Computed values

| Crystal | Space group | Case | lab value | Functional | Remark | Result |
|---|---|---|---|---|---|---|
| HfHgCu₄ | #216 | - | - | WC | - | formation energy -0.32 eV/atom |
| HfSiGe₂O₈ | #65 | - | - | LDA | - | direction-averaged hole mass mh (harmonic mean) 1.688 m_0 |
| SnPtO₄ | #10 | - | - | PBEsol | - | electron band mass 3.36 m_0 |
| LiGaS₂ | #122 | - | - | PET-MAD-S 1.6 (machine-learned potential) | - | elastic stiffness constant C44 35.40 GPa; isotropic Poisson ratio (VRH) 0.283; longitudinal sound velocity vl (polycrystalline) 5.162 km s⁻¹; polycrystalline transverse sound velocity 2.839 km s⁻¹; θD from elastic constants 347.0 K |
| SrGa₂H₂ | #164 | - | - | r2SCAN-L | - | DOS within ~0.2 eV of EF 0.038 states/eV per atom |
| InGa₂P₃ | #119 | biaxial ε∥ = -1.2%, (001) plane | - | GFN1-xTB (tight binding) | - | V/N 23.2 A^3/atom |
| Ag2TeI6 | R-3 | - | - | HSE06+D3(BJ) | - | electron band mass 1.08 m_0 |
| PtPd₂NiGe₂ | #115 | - | - | r2SCAN | - | c-axis resistivity–mean free path product 48.53 10⁻¹⁶ Ω m² |
| NbPd₂Al | #123 | - | - | r2SCAN+SOC | doubtful: it includes the strain energy of another functional's geometry | formation energy -0.63 eV/atom |
| CdHg₄SeTe₄ | #160 | - | - | Stillinger-Weber (force field) | - | incompressibility 44 GPa |
| LaPtI | #164 | +2.25% biaxial strain in (0001), no Poisson relaxation | - | HSE06+D3 | - | calculated bandgap 1.28 eV |
| Rh₂CuAl₉ | #164 | - | - | HSE12s | without LO-TO splitting | top zone-centre optical mode 403 cm⁻¹ |
| SrSbO₂Cl | #63 | - | - | PBEsol | - | calculated bandgap 3.12 eV |
| TiTa₃Si₂ | #42 | biaxial ε∥ = +1.5%, (001) plane | - | PBEsol | - | lowest q = 0 optical phonon frequency ν_opt (minus sign if imaginary) 108.3 cm⁻¹ |
| Cu₂CdSiSe₄ | #121 | - | - | optB88-vdW | - | V/N 23.1 A^3/atom |
| Cu₂InGaSe₄ | #82 | - | - | r2SCAN+D4 | - | V/N 24.5 A^3/atom |
| FeMn₃PtNi₄ | #44 | - | - | PBEsol | not the ground state | ρ 10.31 g/cm³; average distance from each atom to its closest neighbor 2.454 Å; a-axis length 3.597 Å; lattice constant b 7.624 Å; cell length c 7.640 Å; mean Pt–neighbor distance (12 nearest neighbors) 2.584 Å |
| RbMgRhCl₆ | #149 | - | - | LDA | - | calculated bandgap 1.76 eV |
| IrCoSi₂ | #31 | - | - | HSE06 | - | calculated bandgap 0.00 eV |
| LaZn2Al2 | P4/mmm | on the lattice of SrZn2Al2 | - | r2SCAN | - | c-axis resistivity–mean free path product 26.71 10⁻¹⁶ Ω m² |
| ZnGa₂GeN₄ | #25 | at the lattice parameters of ZnGa₂SnN₄ | unstrained ZnGa2GeN4 (alloy, P63mc): band gap = 3.02 eV | HSE06 | - | calculated bandgap 1.30 eV |
| Ba6BiSb2Br3 | C2/m | - | - | PBEsol | - | V/N 40.7 A^3/atom |
| Y₂Si₂Se₇ | #12 | - | - | DSH | - | calculated direct gap Eg,dir 2.204 eV |
| TaVO₅ | #2 | - | - | r2SCAN+D3(BJ) | - | formation energy -2.74 eV/atom |